DFT results

GGA-PBEsol gives ScAg2 (I4/mmm) an E_form of -0.3 eV atom⁻¹. HSE predicts that zircon-type holmium orthovanadate has a V/N of 13 A^3/atom. In experiments on it, the volume is 12.98 Å³/atom (diffraction). r²SCAN gives K2Si4O9 (P63/m) an E_form of -2.9 eV atom⁻¹. In the lab, K2Si4O9 (phase not stated) shows a formation enthalpy of -2.982 eV/atom (298 K). r²SCAN predicts that YbTe (Fm-3m) has a V/N of 31 A^3/atom. Experimentally, it has a volume of 32.25 Å³/atom (diffraction). vdW-DF-cx predicts that Pb2Nb2O3(SeO3)4 (C2/c) has a calculated energy gap of 2.7 eV. Experimentally, Pb2Nb2O3(SeO3)4 (monoclinic) has a band gap of 3.15 eV. RPBE gives cubic perovskite potassium niobate a V/N of 13 A^3/atom. In experiments on KNbO3 (P4mm), the volume is 12.98 Å³/atom (diffraction). vdW-DF2 gives inverse spinel magnesium ferrite (Imma) an E_form of -2.0 eV atom⁻¹. In the lab, MgFe2O4 (Fd-3m) shows a formation enthalpy of -349.9 kcal/mol (298 K). PBE0 gives Co3O4 (Fd-3m) a calculated minimum direct energy gap of 4.31 eV. vdW-DF-cx gives Sr-åkermanite (strontium magnesium disilicate) an a-axis length of 8.024 angstrom and a unit cell dimension c of 5.158 angstrom. Experiment gives Sr2MgSi2O7 (P-421m) a = 8.011, c = 5.164 Å (293 K, diffraction). vdW-DF2 predicts that Ba(IO3)2·H2O (C2/c) has a V/N of 16 A^3/atom. In experiments on it, the volume is 14.91 Å³/atom (diffraction). HSE06, corrected for spin-orbit coupling gives KAg2SbS3 (P-1) an E_form of -0.5 eV atom⁻¹. vdW-DF3-opt2 gives Ni2SiO4 (nickel orthosilicate) (Fd-3m) an elastic stiffness c33 of 345 GPa, an elastic stiffness c44 of 85.2 GPa and an elastic stiffness c66 of 85.2 GPa. Experiment gives it a C44 of 106 GPa (spinel, single crystal, 298 K). revPBE+D3 predicts that ZrSiO4 (I41/amd) has a calculated minimum direct energy gap of 4.96 eV. PBE+D3 predicts that Na2Zn3(SeO3)4 (C2/c) has a calculated energy gap of 3.6 eV. SCAN gives orthorhombic CaZrO3 (Pnma) a V/N of 13 A^3/atom. As measured, CaZrO3 (Pnma) has a volume of 12.87 Å³/atom (diffraction). vdW-DF-cx predicts that HgTe (mercury telluride) (F-43m) has a frequency of the q = 0 transverse optical mode of 107 cm^-1. Experimentally, it has a zone-centre TO phonon of 14.6 meV, or 118 cm⁻¹ (zincblende, 4 K). revPBE predicts that TbScO3 (terbium scandate) (Pnma) has an a-axis length of 5.782 angstrom, a b-axis length of 8.065 angstrom and a unit cell dimension c of 5.502 angstrom. In experiments on it, a = 5.73, b = 7.916, c = 5.464 Å (orthorhombic perovskite, Pnma setting, powder X-ray diffraction, on the paper's own axes). MS2 gives AuTeI (P21/c) a calculated energy gap of 1.2 eV. When it is measured, the optical gap is 0.9 eV (approximate value, spectral reflectance). HSEsol predicts that c-indium oxide has an ion-clamped dielectric constant of 4.02. In the lab, In2O3 (Ia-3) shows an electronic permittivity of 4.5. HSE gives YB6 (Pm-3m) an a-axis length of 4.082 angstrom. Experimentally, YB6 (Pm-3m) has a = 4.08 Å (CaB6 type). r²SCAN gives NdIr2 (Fd-3m) an a-axis length of 7.648 angstrom. As measured, it has a = 7.605 Å (C15 Cu2Mg type). r2SCAN+D3 gives rock-salt vanadium monoxide a spin magnetic moment μS on the vanadium atom of 2.02 μB. r2SCAN+D3 gives Ba4Ru3O10 (Cmce) a calculated energy gap of 0.4 eV. r²SCAN gives Heusler Co2TiSn (Fm-3m) a V/N of 14 A^3/atom. When it is measured, the volume is 13.91 Å³/atom (diffraction).